| Crystal | Space group | System | Functional | Calculated direct band gap [eV] | measured |
|---|---|---|---|---|---|
| SnSiO4 | P2_1, No. 4 | - | HSE06@PBE | 4.379 | - |
| In3Al2GaP3As3 | Cm, No. 8 | -3% axial strain in the [001] direction | PBE+D3 | 1.040 | - |
| Al4Se3S | P3m1, No. 156 | - | PBEsol+D3 | 2.026 | - |
| tetragonal lanthanum oxide fluoride | P4/nmm, No. 129 | - | DFT (PBEsol) | 4.672 | - |
| BiSb3Se3Te3 | R3m, No. 160 | -1.6% axial strain in the [100] direction | B3LYP | 0.949 | - |
| cubic strontium titanium oxide | Pm-3m, No. 221 | -2% axial strain in the [110] direction | GW (G0W0 from PBE) | 3.563 | unstrained SrTiO3 (perovskite, Pm-3m): smallest direct gap 3.75 eV (ellipsometry) |
| W4S5Se3 | P3m1, No. 156 | - | HSE06@PBE | 1.478 | - |
| wurtzite beryllium monoxide | P6_3mc, No. 186 | - | DFT (PBE) | 7.281 | band gap 10.6 eV |